Calculated properties

Mn3Sn2 (space group Pnma, #62), -2.25% isotropic strain within the (001) plane by PET-OMat-S (machine-learned potential) → volume 16.6 Å³/atom
Ta2Si6C7Ge (space group R3m, #160) by r²SCAN → volume 12.3 Å³/atom
Ta5Mn4Fe (space group P4/mmm, #123), pressurized to 16 GPa by PET-OMat-S (machine-learned potential) → volume 13.5 Å³/atom
Pb2NiF6 (space group P-3m1, #164) by PBEsol → volume 13.0 Å³/atom
LiNGeO (space group R-3, #148) by MACE-MPA-0 (machine-learned potential) → volume 13.3 Å³/atom
Sn2Pb2GeSTe4 (space group Imm2, #44) by SevenNet-l3i5 (machine-learned potential) → volume 32.0 Å³/atom
tetragonal CsPbBr3, uniaxially strained by -1% along [001] by HSE06 → volume 41.1 Å³/atom; vs expt.: unstrained CsPbBr3 (Pnma): volume 39.66 Å³/atom (293 K, diffraction)
SnSHCl (space group R3m, #160) by r²SCAN+D3(BJ) → volume 17.7 Å³/atom
Ca2ScPt7P3 (space group I-4m2, #119) by SG4 → volume 16.7 Å³/atom
Na2CaGe (space group Fm-3m, #225) by PET-OMAD-S (machine-learned potential) → volume 23.7 Å³/atom
NiSeO3 (space group Pnma, #62), -1.5% isotropic strain within the (001) plane by MACE-MPA-0 (machine-learned potential) (remark: not the ground state) → volume 11.3 Å³/atom
C10H10Br4N2Pt (space group C2/m, #12) by rVV10 → volume 12.7 Å³/atom
TaMnIr2 (space group Pmmm), -0.75% biaxial strain in the (001) plane by PET-OMat-S (machine-learned potential) (remark: not the ground state) → volume 14.6 Å³/atom
In4Ga2AlP7 (space group R3m, #160) by PET-MAD-S 1.6 (machine-learned potential) → volume 23.4 Å³/atom
Ba3Sc2HfO9 (space group P-3m1, #164) by PBEsol → volume 14.3 Å³/atom
C18H10Te4 (space group P-1), at 4.5 GPa by LDA → volume 9.9 Å³/atom